First-principles data

1. zinc-blende CdS in F-43m: HSE06 hybrid DFT volume per atom 25.5 Å³/atom; vs lab value: volume = 24.81 Å³/atom (diffraction)
2. K6Na2MnW6O24·12H2O in R-3m: r2SCAN+U+rVV10 bulk modulus 40 GPa
3. Ag3K2RbP2 in No. 166: r2SCAN+rVV10 crystallographic density D_x 4.35 g/cm³, decomposition energy (negative if stable) -15 meV per atom, cohesive energy 2.81 eV per atom
4. Ga3Fe5Ge2 in No. 63: PBEsol+DMFT at 600 K with a fixed double counting proportion of states on the magnetic ions at the poorer edge of the DMFT band gap, defined as 0 if the gap is absent or set by a broad band 0.00 %, mean persistent Fe moment (DMFT) 1.27 Bohr magnetons
5. OsCa3LiO6 in No. 167: r2SCAN meta-GGA formation enthalpy -2.52 eV per atom
6. trigonal tellurium in No. 152: r2SCAN+rVV10 crystallographic density D_x 6.19 g/cm³, decomposition energy (negative if stable) -2 meV per atom, cohesive energy 2.51 eV per atom; vs lab value: density = 6.2 g/cm³ (trigonal), cohesive energy = 199 kJ/mol (standard atomisation enthalpy)
7. AlMn8 in No. 69, double counting: fixed, bands: r2scan, kelvin: 600: r2SCAN+DMFT at 600 K with a fixed double counting, paramagnetic DMFT gap in the paramagnetic phase 0.0 eV, largest long-lived local moment of the paramagnet along a single axis from dynamical mean-field theory 3.02 Bohr magnetons, largest equal-time local moment ⟨m_z²⟩^(1/2) from dynamical mean-field theory (DMFT) 3.34 Bohr magnetons
8. AlGaSeS2 in No. 36: HSE06+D3 net magnetization 0.00 μ_B/atom
9. SnNaS2 in No. 166: r2SCAN+rVV10 volume per atom 21.6 Å³/atom
10. AlCdCuTe3 in No. 8: r2SCAN+rVV10 formation enthalpy -0.42 eV per atom
11. Ca3SbBO3 in No. 194: diffusion Monte Carlo on cohesion (with LDA's fixed nodes, against r2SCAN) DMC correction to the cohesive energy -0.14 eV per atom
12. AsS2 in P21: r2SCAN+rVV10 net magnetization 0.00 μ_B/atom